compound  symmetry  system  functional  remark  result  expt.
Cd4Co  No. 87  biaxially strained by +1.5% in the (001) plane  HSEsol  -  volume 18.3 A^3/atom  -
ordered Cd0.5Zn0.5Te  No. 25  -  MACE-MPA-0 (machine-learned potential)  -  wavenumber of the lowest-lying optical phonon at the Brillouin zone centre (negative if imaginary) 26.73 1/cm  -
GaAl2PAs2  No. 119  -  PBEsol  -  S-wave velocity of the polycrystalline material 3.340 km s⁻¹; Debye temperature from elastic constants 394.7 K  -
SrMgAsI  No. 166  -  rVV10  -  reciprocal of the direction-averaged inverse hole effective mass 0.464 mₑ; G_Hill 14.91 GPa; aggregate Young's modulus Y (VRH) 37.66 GPa; elastic stiffness coefficient c11 58.49 GPa; elastic stiffness coefficient c12 17.77 GPa  -
NbPd2  Immm  -  PBEsol  without LO-TO splitting  highest-frequency Γ mode without LO–TO splitting 200 1/cm  -
ordered AgAuBr1.5Cl2.5  No. 1  -  PBEsol+D3  -  reciprocal of the direction-averaged inverse hole effective mass 1.388 mₑ  -
SnCdHg3S5  No. 160  -  r2SCAN  -  electron band mass 0.13 mₑ  -
tetradymite-type Bi2Se2Te  -  pressurized to 3 GPa  r2SCANh  -  theoretical band gap 1.19 eV  Bi2Se2Te (alloy, R-3m) at ambient pressure: band gap = 0.25 eV (ARPES at 10-80 K)
YAu2In  Fm-3m  on the lattice of ZrAu2In  HISS  -  theoretical band gap 0.00 eV  -
InSbO3  No. 160  -  PBEsol  -  bulk modulus B0 79 GPa  -
cadmium telluride  No. 160  -  MS-B86bl  -  theoretical band gap 0.87 eV  CdTe (cubic, F-43m): band gap = 1.45 eV
Y2AlGaO4S2  I4mm  -  PBEsol  -  reciprocal of the direction-averaged inverse hole effective mass 0.753 mₑ; G_Hill 61.79 GPa; aggregate Young's modulus Y (VRH) 158.2 GPa; maximum zone-centre phonon frequency ω_max of the modelled cell 671.9 1/cm; alloy formation enthalpy from the P4mm parent compounds YAlO2S and YGaO2S 2.128 meV per atom; Poisson's ratio (Voigt–Reuss–Hill average) 0.280  -
BaIr2Si2  No. 139  -  r2SCAN  -  volume 20.5 A^3/atom  -
Cu2CdSiSSe3  No. 8  uniaxial strain ∥ [100]: -1.6%  PET-MAD-S 1.6+D3(BJ) (machine-learned potential)  -  volume 21.0 A^3/atom  -
CoPt2Pd  P-1  -  PBEsol  -  volume 14.0 A^3/atom  -
Ba2InPO6  No. 225  biaxially strained by +0.75% in the (001) plane  HSE06  -  theoretical band gap 2.19 eV  -
HfTeH2  No. 160  -  LDA  -  elastic stiffness coefficient c44 49.57 GPa; Poisson's ratio (Voigt–Reuss–Hill average) 0.228; polycrystalline longitudinal elastic wave velocity vl 4.522 km s⁻¹; S-wave velocity of the polycrystalline material 2.686 km s⁻¹; Debye temperature from elastic constants 376.9 K  -
Ca3AsIBr2  P4/mmm  -  SevenNet-0 (machine-learned potential)  without LO-TO splitting  highest-frequency Γ mode without LO–TO splitting 193 1/cm  -
TiVW6  No. 123  -  PBEsol  without LO-TO splitting  highest-frequency Γ mode without LO–TO splitting 314 1/cm  -
ordered Mg0.5Zn0.5InF3  No. 225  -  LDA  -  volume 12.9 A^3/atom  -
TaV2S5Se  No. 156  -  PBEsol  -  net magnetization 0.19 μB per atom  -
YPt4CuGa2  P4/mmm  -  PET-OMAD-S (machine-learned potential)  -  ΔEf -0.67 eV/atom  -
Li3SO4F  No. 215  -  PBEsol  doubtful  reciprocal of the direction-averaged inverse hole effective mass 4.657 mₑ  -
Ti2Pt2AlSb  No. 122  -  PET-OMat-S (machine-learned potential)  -  ΔEf -0.89 eV/atom  -